First-principles data

We ran TPSS on B2 Co1 Fe1 (Pmn2_1) and found that its electronic DOS in a window of about ±0.4 eV centered on the Fermi energy is 0.623 states/eV per atom, its spin polarization around the Fermi energy is -47.19 % and its largest atomic spin magnetic moment is 1.328 μB.
When C1 Hf1 N1 Ti1 (P3m1) is calculated with PBE, the ΔHf is -1.11 eV per atom.
We ran r2SCAN on Zr2TaTiSi4 (Pm) (1 + 1 superlattice) (remark: doubtful: it includes the strain energy of another functional's geometry) and found that its ΔHf is -0.79 eV per atom.
When ordered In0.25Ga0.25Al0.5N (P3m1) (2/2 superlattice) is calculated with LDA, the atomic volume is 11.6 A^3/atom.
When a free-standing 2D crystal of Mo1 S1 Te1 (bilayer, one layer rotated by 180°, S directly above Te) is calculated with PET-OMAD-S+D3(BJ) (machine-learned potential), the interlayer binding energy Eb of the two sheets is 0.737 J m-2.
We ran r2SCAN on C2 Cs2 Pt1 (P-3m1) and found that its electron band mass is 0.33 m₀.
When ordered TaSi0.5Ge0.5 (Pmm2) is calculated with PBE, the atomic volume is 16.6 A^3/atom.
We ran rev-vdW-DF2 on ordered Sn0.5Ge0.5S0.25Se0.25Te0.5 (Pm) (4/4 superlattice) (remark: doubtful: the gap is so narrow that the bands may be inverted) and found that its electron band mass is 0.21 m₀.
We ran PBEsol on Al1 Ga1 Hg1 S4 (I-4) (1/1 superlattice) and found that its mh* (harmonic average over directions) is 0.415 m₀.
We ran PBEsol on Y2MnNiCo2 (Pmma) (1 + 1 superlattice) and found that its atomic volume is 14.9 A^3/atom.
When ordered Al0.5Ga0.5P (P-4m2) (1/1 superlattice) is calculated with WC, the bulk modulus is 83 GPa.
We ran PET-MAD-S 1.6 (machine-learned potential) on ordered Ta0.5Nb0.5C (P321) and found that its G_VRH is 144.4 GPa, its Hill-averaged Young's modulus is 366.7 GPa, its elastic stiffness coefficient c11 is 422.8 GPa, its elastic stiffness coefficient c12 is 206.2 GPa, its elastic stiffness coefficient c13 is 131.3 GPa and its elastic stiffness coefficient c33 is 618.5 GPa.
We ran r2SCAN+D3(BJ) on Ge1 Pd1 Pt1 Si1 (Pm) (1/1 superlattice) and found that its electronic DOS in a window of about ±0.4 eV centered on the Fermi energy is 0.241 states/eV per atom.
We ran LDA on a free-standing 2D crystal of S2 Zr1 (two monolayers stacked with a 180° twist, sulfur above deeper-lying sulfur) and found that its interlayer binding energy Eb of the two sheets is 0.177 J m-2.
We ran PBE on Ge2 Pd1 Pt1 (Pmc2_1) (1/1 superlattice) and found that its electronic DOS in a window of about ±0.4 eV centered on the Fermi energy is 0.297 states/eV per atom.
When Al2 Ga1 In3 Sb6 (P-4m2) is calculated with PBEsol, the a is 4.488 angstrom, the unit cell dimension c is 18.89 angstrom, the ρ is 5.230 g cm⁻³, the average nearest-neighbor distance is 2.712 angstrom and the Sb–neighbour distance averaged over the 4 closest atoms is 2.743 angstrom.
When a sheet of WSeTe (two layers, turned 180°, Te over Se) is calculated with HSE06@PBE (remark: doubtful), the electron affinity χ is 4.14 eV.
When In2Ga2AsSb3 (Pmm2) is calculated with MACE-MPA-0+D3(BJ) (machine-learned potential), the atomic volume is 30.1 A^3/atom.
When ordered AlSb0.5As0.5 (Pmm2) (3/3 superlattice) is calculated with PBE, the bulk modulus is 57 GPa.
Experimentally, OsAs2 (Pnnm) has an optical gap of 0.9 eV (300 K, direct). We ran GW (G₀W₀@PBE) on omeiite (OsAs2) (Pnnm) and found that its calculated energy band gap is 0.84 eV.
When a free-standing 2D crystal of Sb2 Se1 Te2 (bilayer, one layer rotated by 180°, Se over deeper-lying Te) is calculated with HSE06@PBE (remark: doubtful), the electron affinity χ is 3.82 eV.
We ran PBEsol on Nb2CN (P4/nmm) and found that its ΔHf is -0.92 eV per atom.
As measured, ZnTe (P63mc) has a band gap of 2.3 eV (nanostructure, micro-photoluminescence of single nanowires at room temperature). We ran HSE06@PBE on hexagonal ZnTe (P6_3mc) and found that its calculated energy band gap is 1.94 eV.
We ran r2SCAN on a free-standing 2D crystal of Nb1 S2 (remark: doubtful: it includes the strain energy of another functional's geometry) and found that its ΔHf is -1.21 eV per atom.